Crystal  Symmetry  Case  Theory  Volume V from the Hammer–Hansen–Nørskov functional (RPBE) [A^3/atom]  Formation energy computed using the RPBE functional [eV per atom]  observed
cubic perovskite ScRh3B  -  compare: mixture  RPBE  14.25  -0.755  volume = 13.56 Å³/atom (diffraction)
Ru7B3  P6_3mc  compare: mixture  RPBE  11.70  -0.139  volume = 11.37 Å³/atom (diffraction)
Sc3Pt2  R-3  compare: structure  RPBE  20.97  -1.027  -